{"formula": "α-BiB3O6", "sg": "C2", "expt.": "bulk modulus 38 GPa (high-pressure powder XRD)", "xc": "revTPSS, Reuss's bound, as under hydrostatic pressure", "bulk modulus B [GPa]": 24}